In₃GaP₄ (I4̄3m) by DFT-PBEsol -> formation energy from the elements 0.15 eV per atom
BSbO₄ (I4₁/amd) by DFT (LDA) -> hole effective mass (harmonic mean over directions) 1.755 m_0, G_VRH 115.0 GPa, E_Hill 294.7 GPa, C11 437.3 GPa, C12 5.07 GPa
SrCaZrTiO6 (P-42c), +2% uniaxial strain along [001], other dimensions held by r2SCAN+D3(BJ)-ATM -> hole effective mass (harmonic mean over directions) 1.433 m_0, elastic strain energy 5.476 meV atom⁻¹, applied uniaxial stress (σ > 0 for tension) 6.794 GPa
2H-copper indium oxide, biaxial ε_∥ = +1.2%, (0001) plane by r2SCAN+D3(BJ) -> elastic strain energy 2.440 meV atom⁻¹, mean in-plane stress (negative in compression) 2.369 GPa
Hg₂TeS (R3̄m) by DFT-PBEsol -> volume 23.8 Å³/atom
PbO, sheet, +1% biaxial strain in its plane by DFT-PBEsol -> IP 4.62 eV
anti-NiAs-type niobium nitride, initial symmetry P63/mmc by DFT-PBEsol -> volume 10.4 Å³/atom [observed: volume = 10.55 Å³/atom (diffraction)]
KFeHf₂O₆ (Amm2) by DFT-r2SCAN (remark: not the ground state) -> average electron effective mass 5.33 m_0
RuIrO₄ (Cmmm) by DFT-r2SCAN -> unit-cell edge length a 6.350 Å, unit cell dimension b 6.360 Å, c 3.148 Å, density 9.335 g/cm³, average nearest-neighbor distance 1.953 Å, maximum first-shell bond length around iridium 2.001 Å
eta-AuSn₄ (Ccce), biaxial ε_∥ = -3.6%, (100) plane by DFT-PBE -> unit-cell edge length a 6.960 Å, unit cell dimension b 11.55 Å, c 6.328 Å, density 8.768 g/cm³, average nearest-neighbor distance 2.862 Å, shortest bond length from Sn to its first coordination sphere 2.862 Å [observed: AuSn4 (Ccce): a = 6.547, b = 11.757, c = 6.496 Å (X-ray diffraction, on the paper's own axes); unstrained AuSn4 (η, PtSn4 type, Aea2): density = 9.2 g/cm³]
Ge₂PBr, freestanding sheet, -2% equibiaxial in-plane strain by DFT-PBEsol -> conduction band minimum below the vacuum level 4.24 eV
hcp copper (P6₃/mmc) by LAK -> DOS within ~0.2 eV of E_F 0.304 states/eV per atom, ⟨v_F⟩ 10.21 10⁵ m/s